Within LDA+U, rutile (titanium(IV) oxide) is found to have a polycrystalline shear modulus in the Voigt-Reuss-Hill approximation of 110.7 GPa, a polycrystalline Young's modulus (Hill) of 288.5 GPa, a C11 of 295.1 GPa, a C12 of 225.6 GPa and a C13 of 171.5 GPa. Measurements on it find a shear modulus of 112.4 GPa (rutile, ultrasonic), a Young's modulus of 290 GPa (rutile), a C11 of 273 GPa (rutile, single crystal, 293 K), a C12 of 177 GPa (rutile, 298 K) and a C13 of 149 GPa (rutile, single crystal, 293 K).

Within rigid-ion Morse (force field), magnesium aluminium oxide (space group Imma, orthorhombic) is found to have a polycrystalline shear modulus in the Voigt-Reuss-Hill approximation of 107.9 GPa and a polycrystalline Young's modulus (Hill) of 278.8 GPa. Measurements on MgAl2O4 (Fd-3m) find a shear modulus of 106 GPa (294 K, impulse excitation of vibration). Measurements on MgAl2O4 (spinel, Fd-3m) find a Young's modulus of 260 GPa (298 K).

YAlN2 (space group R3m, rhombohedral) was studied in PET-OMAD-S (machine-learned potential), where its polycrystalline shear modulus in the Voigt-Reuss-Hill approximation equals 40.91 GPa, its polycrystalline Young's modulus (Hill) equals 111.3 GPa, its C11 equals 198.3 GPa, its C12 equals 82.02 GPa, its C13 equals 91.40 GPa and its C33 equals 287.4 GPa.

Within MACE-MPA-0 (machine-learned potential), Li2VOsO6 (space group R3, rhombohedral) is found to have a polycrystalline shear modulus in the Voigt-Reuss-Hill approximation of 67.77 GPa, a polycrystalline Young's modulus (Hill) of 172.7 GPa, a C11 of 216.5 GPa, a C12 of 78.78 GPa, a C13 of 89.48 GPa and a C33 of 197.0 GPa.

Al3P2As (space group C222, orthorhombic) was studied in PET-MAD-S 1.6 (machine-learned potential), where its polycrystalline shear modulus in the Voigt-Reuss-Hill approximation equals 44.78 GPa, its polycrystalline Young's modulus (Hill) equals 112.0 GPa, its max. Γ phonon freq. (computed cell) equals 440.8 1/cm, its E − E(I-4m2 ordering) equals -0.610 meV/atom, its Poisson's ratio (Voigt–Reuss–Hill average) equals 0.251 and its HV (empirical estimate) equals 6.761 GPa.

MgCd2CoO4 (space group P3m1, trigonal) was studied in SevenNet-0 (machine-learned potential) (remark: not the ground state), where its polycrystalline shear modulus in the Voigt-Reuss-Hill approximation equals 22.24 GPa, its polycrystalline Young's modulus (Hill) equals 61.96 GPa, its C11 equals 125.4 GPa, its C12 equals 77.96 GPa, its C13 equals 80.12 GPa and its C33 equals 145.7 GPa.

Within PBE+D3, Sn2GeSi (space group P-4m2, tetragonal) (remark: doubtful) is found to have a polycrystalline shear modulus in the Voigt-Reuss-Hill approximation of 29.60 GPa, a polycrystalline Young's modulus (Hill) of 74.66 GPa, a C11 of 96.64 GPa, a C12 of 20.61 GPa, a C13 of 38.57 GPa and a C33 of 80.69 GPa.

Within Stillinger-Weber (force field), HgZnSe2 (space group P63mc, hexagonal) (constrained to the HgZnS2 lattice) is found to have a polycrystalline shear modulus in the Voigt-Reuss-Hill approximation of 23.58 GPa, a polycrystalline Young's modulus (Hill) of 65.10 GPa, a C11 of 105.4 GPa, a C12 of 68.95 GPa, a C13 of 84.74 GPa and a C33 of 165.2 GPa.

trigonal elemental selenium was studied in MACE-MPA-0 (machine-learned potential), where its polycrystalline shear modulus in the Voigt-Reuss-Hill approximation equals 5.09 GPa, its polycrystalline Young's modulus (Hill) equals 13.56 GPa and its Poisson's ratio (Voigt–Reuss–Hill average) equals 0.331. When Se (P3121) is measured, the shear modulus is 6.6 GPa (trigonal gray, polycrystal), the Young's modulus is 23.4 GPa (hexagonal, isotropic average of single-crystal elastic constants, ultrasonics) and the Poisson's ratio is 0.27 (from measured elastic constants, ultrasonic).

Within MACE-MPA-0 (machine-learned potential), Lu2SSe2 (space group P-6m2) is found to have a polycrystalline shear modulus in the Voigt-Reuss-Hill approximation of 20.57 GPa, a polycrystalline Young's modulus (Hill) of 55.44 GPa, a C11 of 106.0 GPa, a C12 of 77.23 GPa, a C13 of 6.10 GPa and a C33 of 154.9 GPa.

In2GaAlSe6 (space group P-6m2, hexagonal) was studied in SevenNet-0 (machine-learned potential), where its polycrystalline shear modulus in the Voigt-Reuss-Hill approximation equals 6.04 GPa, its polycrystalline Young's modulus (Hill) equals 17.48 GPa, its C11 equals 63.15 GPa, its C12 equals 62.54 GPa, its C13 equals 39.87 GPa and its C33 equals 77.45 GPa.

Within DFT-PBEsol, CaSnO2 (space group P4mm, tetragonal) is found to have a polycrystalline shear modulus in the Voigt-Reuss-Hill approximation of 11.83 GPa, a polycrystalline Young's modulus (Hill) of 31.77 GPa, a C11 of 75.90 GPa, a C12 of 73.50 GPa and a C13 of 18.76 GPa.